1. CrB-type ZrNi: r2SCAN+rVV10 heat of formation -0.45 eV/atom [measured: formation enthalpy = -101 kJ/mol (give or take 0.016, by direct synthesis calorimetry)]
2. cubic YbIn₃ (space group Pm-3m): rev-vdW-DF2 heat of formation -0.39 eV/atom
3. monoclinic gallium trichloride (space group C2/m): revPBE (remark: it relaxed far from the starting structure) heat of formation -1.14 eV/atom [measured: formation enthalpy = -525 kJ/mol (298 K, thermochemical tables)]
4. alpha′-gallium(III) sulfide (space group Cc): BEEF-vdW heat of formation -0.69 eV/atom [measured: formation enthalpy = -516.3 kJ/mol (298 K)]
5. tetragonal triuranium silicide: vdW-DF2 heat of formation -0.22 eV/atom [measured: formation enthalpy = -22 kcal/mol (298 K)]
6. 3C-SiC (space group F-43m): rev-vdW-DF2 heat of formation -0.26 eV/atom [measured: formation enthalpy = -65 kJ/mol (cubic)]
7. hexagonal PbTaSe₂ (space group P-6m2): r2SCAN+rVV10, corrected for spin-orbit coupling heat of formation -0.76 eV/atom
8. tetragonal HfAu₂ (space group I4/mmm): revTPSS heat of formation -0.57 eV/atom
9. half-Heusler LiCdP (space group F-43m): RPBE heat of formation -0.47 eV/atom
10. B2 YAu: PBE0 heat of formation -0.86 eV/atom
11. monoclinic Re₄Si₇ (space group Cm): r2SCAN+rVV10 heat of formation -0.43 eV/atom
12. Ca2AlTaO6 (space group P21/c): DFT-PBE heat of formation -3.06 eV/atom
13. ZrS3 (space group P21/m): B3LYP (remark: it relaxed far from the starting structure) heat of formation -1.38 eV/atom [measured: formation enthalpy = -619.8 kJ/mol (powder, assessed value from Chemical Thermodynamics of Zirconium)]
14. orthorhombic dicalcium ferrite (space group Pnma): LAK heat of formation -2.51 eV/atom [measured: formation enthalpy = -511.3 kcal/mol (298 K)]
15. laurite (ruthenium disulfide): HSE06+D3 heat of formation -0.92 eV/atom [measured: formation enthalpy = -206 kJ/mol (298 K)]
16. Fe2P-type Pt₂Ge (space group P-62m): DFT (r2SCAN) heat of formation -0.36 eV/atom
17. C15 LaRh₂: BEEF-vdW heat of formation -0.72 eV/atom
18. rock-salt SnTe (space group Fm-3m): BLYP heat of formation -0.25 eV/atom [measured: formation enthalpy = -60.6 kJ/mol (give or take 0.043, at 298 K, by mass spectrometry of the vapour)]
19. cubic ScRh₃ (space group Pm-3m): HSEsol heat of formation -0.76 eV/atom [measured: formation enthalpy = -207 kJ/mol (give or take 0.015, by direct synthesis calorimetry)]
20. TaNi3 (space group P21/m): revTPSS heat of formation -0.37 eV/atom
21. Pd2TiIn (space group Fm-3m): DFT (r2SCAN) heat of formation -0.62 eV/atom
22. orthorhombic strontium hydroxide (space group Pnma): DFT-PBE heat of formation -1.84 eV/atom [measured: formation enthalpy = -959.4 kJ/mol (298 K)]
23. trirutile cobalt tantalate: r2SCAN+U heat of formation -2.81 eV/atom
24. cubic ruthenium diselenide: rev-vdW-DF2 heat of formation -0.44 eV/atom [measured: formation enthalpy = -175.3 kJ/mol, or -0.60562 eV/atom (298 K)]
25. hemimorphite (Zn₄Si₂O₇(OH)₂·H₂O): hybrid DFT (HSE06) heat of formation -1.83 eV/atom [measured: formation enthalpy = -3865 kJ/mol for Zn4Si2H4O10, or -2.003 eV/atom (298.15 K, melt solution calorimetry)]
26. delafossite palladium cobaltate: r2SCAN+U heat of formation -1.00 eV/atom
27. orthorhombic Sb2Se3 (space group Pnma): DFT (LDA) heat of formation -0.25 eV/atom [measured: formation enthalpy = -128.7 kJ/mol (298.15 K)]
28. tetragonal C12A7 (space group I-4): DFT-PBE heat of formation -3.02 eV/atom [measured: Ca12Al14O33 (I-43d): formation enthalpy = -4617 kcal/mol (298 K)]
29. monoclinic magnesium thiogallate (space group C2/c): DFT-PBE heat of formation -0.91 eV/atom
30. tetragonal CoGa₃ (space group P4₂/mnm): DFT-PBE heat of formation -0.26 eV/atom [measured: formation enthalpy = -118 kJ/mol (give or take 0.023, by high-temperature direct synthesis calorimetry)]
31. H-phase Ti₂AlN: revPBE heat of formation -1.09 eV/atom
32. ε-tellurium tetraiodide: B3LYP (remark: it relaxed far from the starting structure) heat of formation -0.11 eV/atom [measured: TeI4 (phase not stated): formation enthalpy = -45.18 kJ/mol (298.15 K, vapour pressure)]